KFe2As2 (I4/mmm): calculated and measured properties

Band gap: lab: 0 eV (a metal, no gap) | calculated: DFT (PBE) 0.00 eV; rev-vdW-DF2 0.00 eV; DFT (PBEsol) 0.00 eV; AM05 0.00 eV; DFT-LDA 0.00 eV; WC 0.00 eV; r2SCAN meta-GGA 0.12 eV; revPBE 0.00 eV; r²SCAN+rVV10 0.00 eV
Bulk modulus: lab: 40 GPa (tetragonal ThCr2Si2-type, powder, 300 K, high-pressure synchrotron XRD) | calculated: r2SCAN meta-GGA 36.1 GPa
Lattice constant a: lab: 3.825 Å (1.7 K, neutron powder diffraction); 3.842 Å | calculated: DFT (PBEsol) 3.688 Å; DFT-LDA 3.677 Å; DFT (PBE) 3.734 Å